* Ag2BiCd [Pmm2]: r²SCAN+rVV10 magnetic moment 0.00 μB/atom
* Cd4SeS3 [I-42m], temperature: 300, grain: 50: DFT (r2SCAN) lattice thermal conductivity in its best direction at 300 K by the Boltzmann equation in r2SCAN 8.66 W/(m K), mean lattice thermal conductivity with one isotope of each element at 300 K by the Boltzmann equation in r2SCAN 8.81 W/(m K), share of the heat-carrying phonons' scattering that is by four-phonon collisions at 300 K by the Boltzmann equation in r2SCAN 32.8 %, free path beyond which half of the heat is carried at 300 K by the Boltzmann equation in r2SCAN 224.0 nm, lattice thermal conductivity along a at 300 K by the Boltzmann equation in r2SCAN 8.62 W/(m K), lattice thermal conductivity along b at 300 K by the Boltzmann equation in r2SCAN 8.62 W/(m K)
* BiIrRuSe2Te [Pc]: optB86b-vdW volume 20.7 Å³/atom
* O2Ti [Pmmn]: DFT (r2SCAN) formation energy -3.26 eV/atom [measured: O2Ti (phase not stated): formation enthalpy -944.7 kJ/mol (298 K)]
* GaMgN3Si [Cc]: DFT (r2SCAN) electronic permittivity 4.47, lowest optical vibration at Γ 184 cm⁻¹, highest vibration at Γ, with the longitudinal shift 1003 cm⁻¹, mean frequency of the polar vibrations 493 cm⁻¹
* Ba2BiCdO6 [Fm-3m]: r²SCAN+rVV10 magnetic moment 0.00 μB/atom
* AlB2-type B2Mn: DFT (r2SCAN) bulk modulus 196 GPa [measured: bulk modulus 169.9 GPa (powder, X-ray diffraction in a diamond anvil cell)]
* Ca3In4La [R-3m]: DFT (r2SCAN) magnetic moment 0.00 μB/atom
* CsGaTe3Zn(0 0 1) surface [C2/c]: DFT (r2SCAN) ionization potential 4.35 eV
* Al6N7Sc [P63]: r²SCAN, of the electrons alone, at long wavelengths birefringence 0.040, refractive index 2.137
* AsGeScTe4 [Pnma], temperature: 900, bands: hse06, carriers: holes, doping: 19: perturbation theory (r²SCAN) electronic permittivity, as AMSET was given it 22.0
* AlB12Sc3Zn2 [P6/mmm]: DFT (r2SCAN) density 4.15 g/cm³, energy above competing phases 169 meV/atom, cohesive energy 5.50 eV/atom, states at Fermi level 0.17 per eV per atom
* B48K7Pu [Pm-3m]: DFT (r2SCAN) formation energy -0.15 eV/atom
* KNb3O8 [Cmcm]: r²SCAN+rVV10 formation energy -2.88 eV/atom
* BrCdO2Sb [Cmcm], gap: HSE06, wavelength: 193, period: 100, width: 30, height: 150: Meep, on r²SCAN with the gap of HSE06 wire-grid extinction ratio at 193 nm 36.3 dB, wire-grid transmittance at 193 nm 25 %
* In5Lu5Se2Te8(0001) surface [R-3m]: DFT (r2SCAN) ionization potential 3.13 eV
* Cs2PtSe16 [P-4b2], temperature: 300: Boltzmann equation in r²SCAN+rVV10 mean lattice thermal conductivity at 300 K by the Boltzmann equation in r2SCAN 0.30 W/(m K), lattice thermal conductivity in its worst direction at 300 K by the Boltzmann equation in r2SCAN 0.23 W/(m K), ratio of the best direction's lattice thermal conductivity to the worst's at 300 K by the Boltzmann equation in r2SCAN 1.43, mean width of the phonons, as a share of their frequency, in r2SCAN with dispersion forces at 300 K 5.5 %, share of the lattice thermal conductivity that is tunnelling between modes in r2SCAN with dispersion forces at 300 K 51 %
* BaF4Yb [I41/amd]: r²SCAN, at 300 K with vibrations volume at 300 K with vibrations by r2SCAN 17.13 Å³ per atom
* Sr2MnO4 [I4/mmm]: r²SCAN+U bulk modulus 138 GPa [measured: bulk modulus 129 GPa (layered perovskite, quoted from earlier high-pressure experiment)]
* CrHfO6Sb(2-1-14) surface [P-31c]: r²SCAN+U surface energy 1.59 J/m2
* Ba2CuBi [Fm-3m], temperature: 300, bands: hse06, carriers: electrons, doping: 19: phonons at Γ and the response to a field (r²SCAN+rVV10) static permittivity, as AMSET was given it 34.3, polar phonon's effective energy 13 meV
* InS2Tl [R-3m], temperature: 600, bands: hse06, carriers: electrons, doping: 19: perturbation theory (r²SCAN) electronic permittivity, as AMSET was given it 8.8
* GaPt(20-21) surface [P63/mmc]: DFT (r2SCAN) surface energy 1.27 J/m2
* GaPSi2 [I-42d]: DFT (r2SCAN) formation energy -0.07 eV/atom